Computed values

When a 2D form of ordered In0.5Ga0.5Te is calculated with revTPSS (remark: doubtful), the ionisation energy is 5.4 eV.
We ran SevenNet-l3i5 (machine-learned potential) on orthorhombic BaAg2SnS4 (I222, No. 23) (-0.5% biaxial strain in the (001) plane) and found that its E(ε) − E(0) is 0.233 meV atom⁻¹ and its mean in-plane normal stress in the tension-positive convention is -0.278 GPa.
When monoclinic Zr2SnMoSe8 (P2/m, No. 10) is calculated with rVV10, the heat of formation is -0.8 eV atom⁻¹.
We ran PBE on CsCl-type HfRu and found that its cell volume per atom is 17 Å³ per atom. As measured, it has a volume of 16.90 Å³/atom (diffraction).
We ran r2SCAN on K2Mn4O7 (P-31m) and found that its net spin moment is 1.2 μB per atom.
When NbCo6Ge6 (P6/mmm) is calculated with LDA, the electronic DOS in a window of about ±0.4 eV centered on the Fermi energy is 0.785 states/eV per atom.
When a sheet of GeBi2STe3 is calculated with LDA, the heat of formation is -0.2 eV atom⁻¹.
When zincblende InP (+1.2% shear strain between [110] and [001]) is calculated with Vashishta (force field), the min. optical phonon freq. at Γ (imag. as negative) is 319.4 cm-1.
When orthorhombic ordered Hf0.25Zr0.375Ti0.375Si (Pmm2, No. 25) (at 9 GPa) is calculated with r2SCAN (remark: doubtful: the cell's symmetry or starting geometry may have kept it from a lower structure), the distance from hafnium to the furthest atom in its first coordination sphere is 3.001 Å and the (V − V0)/V0 is -7.942 %.
When orthorhombic ordered Sn0.5Ge0.5O2 (Cmmm, No. 65) is calculated with HSE06@PBE, the calculated VBM–CBM gap is 2.3 eV.
We ran PBE on Pt4GeSi3 (Cmc21) and found that its heat of formation is -0.6 eV atom⁻¹.
When rhombohedral BePbSTe (R3m, No. 160) (-1.2% uniaxial strain along [11-20]) is calculated with rev-vdW-DF2, the mean transverse strain ε_trans is 0.693 %.